Benchmark for K6Na3AlSb4 (P63/mmc)

Volume
- calculated, r2SCAN+rVV10: 33.07 Å³/atom
- measured: 33.66 Å³/atom (diffraction)